When AlBN2 (P3m1, #156) (biaxially strained by -1% in the (0001) plane) is calculated with r²SCAN, the theoretical minimum direct band gap is 5.813 eV.

When GaY2BP4 (Pm, #6) is calculated with PBEsol, the ΔH_f is -0.66 eV/atom.

When Ru2GeSb (Pmc21, #26) is calculated with PET-OMAD-S (machine-learned potential) (remark: without LO-TO splitting), the maximum zone-center phonon frequency (no LO-TO splitting) is 286 cm-1.

We ran HISS on Bi6S2Se2Te5 (C2/m) and found that its theoretical electronic band gap is 1.08 eV.

We ran r²SCAN on the potassium lanthanum hafnium oxide KLaHf2O6 (C2/m, #12) and found that its theoretical minimum direct band gap is 4.226 eV.

We ran AM05 on La4Se3O4 (Amm2, #38) (biaxially strained by -0.8% in the (010) plane) and found that its average volume per atom is 20.3 A^3/atom. Experimentally, unstrained La4Se3O4 (Amm2) has a volume of 21.02 Å³/atom (298 K, diffraction).

When Nb2GaC MAX phase (+2.4% biaxial strain parallel to (11-20), zero out-of-plane strain) is calculated with r²SCAN, the minimum optical phonon frequency ω_min at the Γ point (imaginary modes negative) is 73.78 cm-1.

When the nickel germanide Ni5Ge (Cmmm, #65) (lattice fixed to that of Ni5Si) is calculated with r²SCAN, the average DOS within approximately ±0.2 eV of the Fermi level is 0.823 states/eV per atom, the degree of spin polarisation around E_F is -54.61 % and the maximum local spin moment is 0.461 Bohr magnetons.

We ran r²SCAN on FeIr2Rh2 (Cm) (remark: not the ground state) and found that its average DOS within approximately ±0.4 eV of the Fermi level is 0.904 states/eV per atom, its degree of spin polarisation around E_F is 3.15 %, its highest zone-center phonon frequency of the computed cell is 218.7 cm-1, its maximum local spin moment is 3.310 Bohr magnetons and its FeIr4–FeRh4 mixing energy (I4/m endmembers as reference) is -11.40 meV per atom.

We ran HSE06+D3(BJ) on AsSCl (P3m1) and found that its average volume per atom is 21.4 A^3/atom.

When the V-Co-Al compound VCo3Al2 (P4/mmm, #123) (uniaxially strained by +2.4% along [001]) is calculated with LDA, the average DOS within approximately ±0.2 eV of the Fermi level is 1.159 states/eV per atom, the maximum local spin moment is 0.000 Bohr magnetons and the degree of spin polarisation around E_F is 22.26 %.

When InGeSbI6 (P312, #149) is calculated with TPSSh, the theoretical minimum direct band gap is 1.612 eV.

When Li2YO6I (R-3, #148) is calculated with r²SCAN (remark: without LO-TO splitting), the maximum zone-center phonon frequency (no LO-TO splitting) is 763 cm-1.

We ran vdW-DF3-opt1 on β-Ga2O3 (C2/m, #12) (biaxially strained by +3% in the (010) plane) and found that its energy relative to the unstrained structure is 18.40 meV per atom and its direction-averaged in-plane stress σ_ip (positive for tension) is 9.613 GPa.

When GeNb2SiSb2 (P-4m2) is calculated with mBEEF, the average volume per atom is 18.2 A^3/atom.

When TiRhCuGa (F-43m) is calculated with PET-OMat-S (machine-learned potential) (remark: without LO-TO splitting), the maximum zone-center phonon frequency (no LO-TO splitting) is 229 cm-1.

We ran vdW-DF-cx on Sr3NbSn2O9 (P-3m1) (on the lattice of Ba3NbSn2O9) and found that its theoretical electronic band gap is 0.00 eV.

We ran HSE06 on Sr2Mn3As2O2 (I-4m2, #119) and found that its theoretical electronic band gap is 0.00 eV.

We ran r²SCAN+rVV10 on the barium lanthanum niobium oxide Ba2LaNbO6 (I4/m, #87) (uniaxially strained by +0.8% along [100]) and found that its energy relative to the unstrained structure is 0.411 meV per atom and its uniaxial stress (tension positive) is 1.029 GPa.

When rhombohedral Sb2Te3 (R-3m) (-1.6% uniaxial strain along [1-100]) is calculated with LDA, the average volume per atom is 31.2 A^3/atom. In experiments on unstrained Sb2Te3 (R-3m), the volume is 31.97 Å³/atom (302 K, diffraction).

We ran MACE-MPA-0 (machine-learned potential) on CaAgGe (P63/mmc) (remark: without LO-TO splitting) and found that its maximum zone-center phonon frequency (no LO-TO splitting) is 188 cm-1.

When HfTaZnGa (I-4m2) is calculated with LDA (remark: without LO-TO splitting), the maximum zone-center phonon frequency (no LO-TO splitting) is 229 cm-1.

We ran HSE06 on the silver cadmium aluminum selenide AgCd2AlSe4 (I-42m, #121) and found that its average volume per atom is 26.9 A^3/atom.

We ran vdW-DF2 on beta-ZrSi (Cmcm, #63) (remark: without LO-TO splitting) and found that its maximum zone-center phonon frequency (no LO-TO splitting) is 341 cm-1.